monoclinic GaCuMgTe3 (Cm, #8), keeping the MgCuInTe3 lattice by PBEsol -> compression modulus 35 GPa
tetragonal Ni2IrTa (P4/mmm, #123), keeping the TaCoNi2 lattice by OFR2 -> net spin moment 0.0 μB per atom
trigonal BiGaSe2Te (P3m1, #156), +1.6% biaxial strain parallel to (0001), zero out-of-plane strain by HSE06+D3(BJ) (remark: doubtful) -> theoretical smallest direct gap 0.632 eV
monoclinic Sr5N2Se2 (C2/m, #12), at p = 6 GPa by PBEsol -> mean atomic volume 23 Å³/atom
tetragonal BaLi2GeO4 (I-42m, #121) by PBEsol -> G_VRH 36.08 GPa, Hill Young's modulus EH 94.71 GPa, second-order elastic constant C11 141.9 GPa, second-order elastic constant C12 65.66 GPa, second-order elastic constant C13 57.83 GPa
rhombohedral NiCoIn2Sb2 (R3m, #160) by MACE-MPA-0 (machine-learned potential) -> G_VRH 35.21 GPa, Hill Young's modulus EH 91.38 GPa, second-order elastic constant C11 120.8 GPa, second-order elastic constant C12 51.15 GPa, second-order elastic constant C13 55.10 GPa, second-order elastic constant C33 113.5 GPa
cubic BiDyBa2O6 (Fm-3m, #225) by PBEsol (remark: doubtful: the average over energy may be far from the value at the Fermi level itself, and can even change the other way) -> DOS near EF (about ±0.2 eV) 0.338 states/eV per atom
tetragonal AlSn3La12 (P4/mmm, #123) by HSE12+SOC -> mean atomic volume 32 Å³/atom
tetragonal Al3NiRhPt (P4mm, #99) by HSE06 (remark: without LO-TO splitting) -> ω_max(Γ) 381 1/cm
orthorhombic NiLaCd2 (Cmcm, #63), uniaxial [010] strain of +0.75% by PBEsol -> DOS near EF (about ±0.2 eV) 0.485 states/eV per atom, ΔE vs. the undeformed cell 0.294 meV/atom, applied uniaxial stress (σ > 0 for tension) 0.739 GPa
orthorhombic CoTiGeSi (Pmn2_1, #31) by PBEsol+DMFT -> largest local d moment surviving at long times in the paramagnet 0.111 Bohr magnetons, largest unscreened (instantaneous) d-shell local moment 1.639 Bohr magnetons, quasiparticle mass renormalisation 1.242
cubic RhThSb (F-43m, #216) by revM06 -> theoretical smallest direct gap 2.917 eV
In3Ga5As8 (R3m), at 1 GPa by SevenNet-0 (machine-learned potential) -> mean atomic volume 25 Å³/atom
fcc Au, uniaxial [110] strain of +2.4% by MS1 -> mean atomic volume 17 Å³/atom; vs lab value: unstrained Au (Fm-3m): volume = 16.88 Å³/atom (293 K, diffraction)
Al4P3Bi (I-42m) by PBEsol (remark: doubtful) -> static relative permittivity 13
trigonal Sn4CuAuNi2 (P312, #149) by PBEsol -> enthalpy of formation -0.2 eV/atom
monoclinic SnRh (C2/m, #12) by LDA (remark: doubtful: it includes the strain energy of another functional's geometry) -> enthalpy of formation -0.4 eV/atom
monoclinic Sn2Cd3Se2Te3 (C2/m, #12) by TASK -> DOS near EF (about ±0.2 eV) 0.050 states/eV per atom
Sc2Si3Ge (Pm) by HSE06 -> DOS near EF (about ±0.2 eV) 0.307 states/eV per atom
tetragonal Ga4CuPd3La2 (P-4m2, #115) by r2SCAN (remark: doubtful) -> DOS near EF (about ±0.2 eV) 0.595 states/eV per atom
tetragonal TiSn2O4 (P4_2/mbc, #135), uniaxial [110] strain of -3% by DD-RSH-CAM -> theoretical smallest direct gap 2.106 eV; vs lab value: unstrained TiSn2O4 (P42/mbc): band gap = 1.5 eV (powder, surface photovoltage spectroscopy)
FeV2S4 (C2/m) by HSE06 (remark: doubtful: the cell isn't fully relaxed) -> theoretical bandgap energy 1.0 eV
Cu3Ag (Pmmn) by HSE06 -> enthalpy of formation 0.1 eV/atom
monoclinic NbAlO4 by AM05 (remark: doubtful) -> electron effective mass 1.28 m_e
Na2NiO2 (Immm), -1% biaxial strain in the (100) plane by r2SCAN -> a 2.840 Å, unit-cell edge length b 4.488 Å, lattice constant c 9.345 Å, mass per unit volume 3.811 g cm⁻³, nearest-neighbor distance averaged over all atoms 2.042 Å, shortest bond length from Na to its first coordination sphere 2.282 Å
orthorhombic CoPuC2 (Amm2, #38), ε_biax = +0.75% in the (001) plane by vdW-DF2 -> theoretical bandgap energy 0.0 eV
monoclinic Hf2S2SeTe (Pm, #6) by r²SCAN+rVV10 -> mean atomic volume 25 Å³/atom
monoclinic Ag2AuSb4 (C2/m, #12) by HSE06 -> enthalpy of formation 0.1 eV/atom
monoclinic Rb3SiTe3 (C2/m, #12) by HSE06 -> theoretical bandgap energy 2.6 eV
hcp Rh (P6_3/mmc, #194) by r²SCAN-L -> theoretical bandgap energy 0.0 eV; vs lab value: Rh (phase not stated): band gap = 0 eV (a metal, no gap)
rhombohedral BiNbCa2O6 (R3, #146) by MACE-MPA-0 (machine-learned potential) (remark: without LO-TO splitting) -> ω_max(Γ) 683 1/cm
orthorhombic RhPdBaGe2 (F222, #22), at p = 1.5 GPa by PBEsol -> DOS near EF (about ±0.4 eV) 0.605 states/eV per atom